Computed values

Calculations on Cu3Au-type MnNi3 ([111] axis strained uniaxially by -1%) with PBE yield a volume per atom of 11.3 Å3/atom. In the lab, unstrained MnNi3 (Pm-3m) shows a volume of 11.60 Å³/atom (diffraction). With SevenNet-0+D3(BJ) (machine-learned potential), we obtain for AgPO3 (space group Fd-3m) a volume per atom of 10.1 Å3/atom. In the lab, AgPO3 (P21/c) shows a volume of 13.11 Å³/atom (diffraction). Calculations on YInAlN3 (space group I4mm, no. 107) (at 5 gigapascals) with LDA yield a volume per atom of 11.5 Å3/atom. Calculations on K2TlScBr6 (space group Fm-3m, no. 225) with PBEsol yield a volume per atom of 36.9 Å3/atom. With PET-OMat-S (machine-learned potential), we obtain for FeB-type titanium monosilicide (biaxial ε_∥ = +3%, (001) plane) a volume per atom of 15.6 Å3/atom. With PBEsol, we obtain for Hg2Ga (space group P-62m, no. 189) a volume per atom of 21.9 Å3/atom. Calculations on monoclinic barium bismuthate (space group C2/m, no. 12) with PBE yield a volume per atom of 17.1 Å3/atom. Experimentally, BaBiO3 (C2/m) has a volume of 16.35 Å³/atom (diffraction). With r2SCAN, we obtain for Sc2GaAlO6 (space group P-6m2, no. 187) (biaxial ε_∥ = -3.6%, (0001) plane) a volume per atom of 10.3 Å3/atom. Calculations on V2CrO6 (space group I-42m) with PBE yield a volume per atom of 10.3 Å3/atom. Calculations on W2AlN3 (space group Immm, no. 71) (at 4 gigapascals) with PET-MAD-S 1.6 (machine-learned potential) yield a volume per atom of 9.4 Å3/atom. Calculations on SnBi (space group P63/mmc, no. 194) with PBE yield a volume per atom of 32.6 Å3/atom. Calculations on Hf3Zr3Ti2O16 (space group C2, no. 5) (biaxial ε_∥ = +1%, (010) plane) with PBE yield a volume per atom of 11.4 Å3/atom. With SevenNet-l3i5 (machine-learned potential), we obtain for Bi4PO4I (space group C2/m, no. 12) a volume per atom of 20.5 Å3/atom. Calculations on GeCSi2O8 (space group C2, no. 5) with revPBE yield a volume per atom of 12.9 Å3/atom. Calculations on TiV2NbO8 (space group Cmmm, no. 65) (biaxial ε_∥ = +2.4%, (100) plane) with MACE-MPA-0 (machine-learned potential) yield a volume per atom of 11.5 Å3/atom. With PBE+D3(BJ), we obtain for HfS2 (hafnium disulfide) (space group P63mc, no. 186) (remark: doubtful) a volume per atom of 21.8 Å3/atom.